Computed values

Within r2SCAN meta-GGA, PtGa (P213) is found to have a heat of formation of -0.7 eV atom⁻¹. In the lab, it shows a formation enthalpy of -115 kJ/mol (give or take 0.024, by direct synthesis calorimetry).

the strontium palladium arsenide SrPd₂As₂ (I4/mmm) was studied in r2SCAN meta-GGA, where its heat of formation equals -0.8 eV atom⁻¹.

Within DFT-LDA, Th3RuSb3 (I-4m2) is found to have a heat of formation of -0.8 eV atom⁻¹.

Within r2SCAN meta-GGA, the silver aluminum sulfide AgAl₅S₈ (F4̄3m) is found to have a heat of formation of -1.1 eV atom⁻¹.